First-principles data

r2SCAN run on VW₂CN₂ in C2, #5 (remark: without LO-TO splitting) finished: top zone-centre optical mode = 723 cm^-1
rVV10 run on InSbSeTe₂ in C2/m, #12 (remark: without LO-TO splitting) finished: top zone-centre optical mode = 166 cm^-1
SevenNet-0+D3(BJ) (machine-learned potential) run on Cl in Fmmm, #69, pressurized to 2 GPa (remark: doubtful: it relaxed to a cell whose proportions differ from the given one's by over 8%; without LO-TO splitting) finished: top zone-centre optical mode = 471 cm^-1; vs measured: Cl (Cmce) at ambient pressure: highest zone-centre phonon = 539 cm⁻¹ (Raman spectroscopy)
PBEsol run on ScNbRu4 in F-43m (remark: without LO-TO splitting) finished: top zone-centre optical mode = 308 cm^-1
PBEsol run on MnMo4 in R-3m (remark: not the ground state; without LO-TO splitting) finished: top zone-centre optical mode = 237 cm^-1
PBEsol run on HgZn₃S₂Te₂ in P3m1, #156 (remark: without LO-TO splitting) finished: top zone-centre optical mode = 310 cm^-1
PBEsol run on TiNbPd₂ in P4/mmm, #123 (remark: without LO-TO splitting) finished: top zone-centre optical mode = 267 cm^-1
BLYP run on Ba₂MgTe₂Cl₂ in I4/mmm, #139 (remark: without LO-TO splitting) finished: top zone-centre optical mode = 188 cm^-1